Simulation summary

1. TaTeSe [P63mc]: optB86b-vdW D_calc 8.87 g/cm^3, decomposition energy (negative if stable) 30 meV atom⁻¹, density of states at the Fermi energy 0.97 per eV per atom
2. Rb2CuTaSe4 [F222]: r2SCAN+rVV10 cell volume per atom 30.2 Å³/atom; vs experiment: Rb2CuTaSe4 (Fddd): volume = 31.01 Å³/atom (diffraction)
3. Mg2CdWN4 [Pc]: r2SCAN meta-GGA D_calc 6.10 g/cm^3, E_coh per atom 4.70 eV/atom
4. IrAu4Zn5 [P2/m, No. 10]: r2SCAN meta-GGA D_calc 14.23 g/cm^3, decomposition energy (negative if stable) 4 meV atom⁻¹, E_coh per atom 3.04 eV/atom, density of states at the Fermi energy 0.24 per eV per atom
5. K3Mn(CO3)As [P2_1, No. 4]: r2SCAN meta-GGA maximum local moment m_max 4.10 Bohr magnetons, saturation magnetisation μ_0M_s 0.00 T, energy gain of the FM state over the most stable alternative spin configuration -369 meV per magnetic atom
6. LuYAl2O6 [Pmn2_1, No. 31]: G0W0@r2SCAN minimum direct gap from r²SCAN-based G₀W₀ 8.75 eV, ΔE_g (direct minus fundamental, G0W0 from r²SCAN) 0.05 eV
7. Cu2CrO5 [I4_1/a, No. 88]: r2SCAN+U magnetization M 0.00 μB/atom
8. molybdomenite (PbSeO3): r2SCAN+rVV10 B_0 56 GPa